Computed values

Formula; Space group; Case; Functional; Result; experiment
TiSi3O8; P2/m; +1% biaxial strain in the (001) plane; r²SCAN; calculated smallest direct gap 1.593 eV; -
anorpiment (As₂S₃); -; at a pressure of 0.5 GPa; HSEsol; "calculated smallest direct gap 2.777 eV; median energy of the optical transitions 5.949 eV"; As2S3 (phase not stated) at ambient pressure: smallest direct gap 2.9 eV (single crystal, optical absorption and reflectivity)
Rb₂K₂Mg₂SnSi; Amm2; at the lattice parameters of Rb₂K₂Cd₂SnSi; HSE06; calculated smallest direct gap 0.812 eV; -
CCl₂F₂; Fdd2; at a pressure of 1 GPa; B1WC; calculated smallest direct gap 7.411 eV; -
NaSnSb; P6₃mc; at the lattice parameters of NaGeSb; HSE06; calculated smallest direct gap 1.785 eV; -
AuAlSTe; I212121; -; r2SCAN0; calculated smallest direct gap 2.007 eV; -
Cs₂KIrO₆; Fm3̄m; -; SOGGA11-X; calculated smallest direct gap 3.230 eV; -
Ca₂MgSbBi; Cmc2₁; -; HSE06; calculated smallest direct gap 0.940 eV; -
C₆H₂B₂Cl₂Se₄; P1̄; (001) in-plane biaxial strain of -2%; r2SCAN+D3(BJ); calculated smallest direct gap 3.171 eV; -
Xe; P63/mmc; -; HSEsol; "calculated smallest direct gap 7.320 eV; hole mass (harmonic mean over directions) 2.205 m_e"; Xe (fcc, Fm-3m): band gap 9.3 eV
NaAlAg2Cl6; R3; at 6 GPa; RS-DDH; calculated smallest direct gap 5.647 eV; -
Cu₂GeSe₃; Cc; under uniaxial strain of +0.5% in the [100] direction; HSE06; calculated smallest direct gap 0.417 eV; unstrained Cu2GeSe3 (Cc): band gap 0.81 eV (300 K, optical absorption edge)
IrN2; P21/c; -2.25% biaxial strain in the (100) plane; HSEsol; calculated smallest direct gap 1.800 eV; -
CsMg4SbAs2; P4/mmm; -1% biaxial strain in the (100) plane; TASK; calculated smallest direct gap 2.098 eV; -
In₃Al₂Sb₂As₃; Imm2; -; HSE06; calculated smallest direct gap 0.658 eV; -
C₃H₂₀N₄O₁₀; Fmm2; at a pressure of 3 GPa; vdW-DF3-opt2; calculated smallest direct gap 5.058 eV; -
Li₃AgLu₄S₈; P3̄m1; -; r2SCANh; "calculated smallest direct gap 2.511 eV; median energy of the optical transitions 7.103 eV"; -
Cd₂HgS₂Te; Cm; at a pressure of 3 GPa; B3LYP; calculated smallest direct gap 1.284 eV; -
CdAs₂; I4₁22; (110) in-plane biaxial strain of -1%; mBEEF; calculated smallest direct gap 1.308 eV; -
AgAlO₂; P6₃/mmc; +2.4% biaxial (112̄0) strain at constant perpendicular cell length; DD-r2SCANH; "calculated smallest direct gap 4.030 eV; median energy of the optical transitions 6.825 eV"; -
CaCd₂AsSb; P3m1; -; r2SCANh; calculated smallest direct gap 0.592 eV; -
Al₂Ti₂O₇; Fd3̄m; -; HSE12s; calculated smallest direct gap 2.418 eV; -
Cs₂NaRhF₆; Fm3̄m; -; TPSSh; calculated smallest direct gap 3.557 eV; -
B6As5Sb; Pm; -3% biaxial strain in the (100) plane, other dimensions held; HSE06; "calculated smallest direct gap 1.560 eV; hole mass (harmonic mean over directions) 0.238 m_e; energy relative to the unstrained cell 31.98 meV/atom; mean in-plane stress, positive in tension -12.68 GPa"; -
AlInSi₂S₆; P312; -; HSE06+D3; "calculated smallest direct gap 3.154 eV; shear modulus (Hill average) 17.44 GPa; Young's modulus (Hill average) 44.22 GPa; elastic constant C11 148.7 GPa; elastic constant C12 43.64 GPa; elastic constant C13 3.55 GPa"; -
InGaSTe; Ima2; at a pressure of 3 GPa; HSE06; calculated smallest direct gap 0.529 eV; -
Na2InBiI6; R3; -; HSE06; "calculated smallest direct gap 2.268 eV; hole mass (harmonic mean over directions) 0.449 m_e"; -
La₆Mn₂InGaS₁₄; P3; (0001)-layered antiferromagnetic order; HISS; "calculated smallest direct gap 3.744 eV; largest spin moment on one atom 4.545 μB; energy relative to the ferromagnetic start -52.27 meV per Mn atom"; -
PbCd₂SSe₂; Imm2; -; HISS+SOC; "calculated smallest direct gap 1.840 eV; hole mass (harmonic mean over directions) 0.838 m_e"; -
Bi4Te4SeS; P2/m; -2.25% uniaxial strain along [010], other dimensions held; PBEsol0; calculated smallest direct gap 1.376 eV; -
Sr₂GaNbO₆; I4/m; -; mTASK; calculated smallest direct gap 4.650 eV; band gap 3.8 eV (powder, diffuse reflectance)
Cs₂TiWN₄; I4̄; -; PBEsol0+SOC; calculated smallest direct gap 3.237 eV; -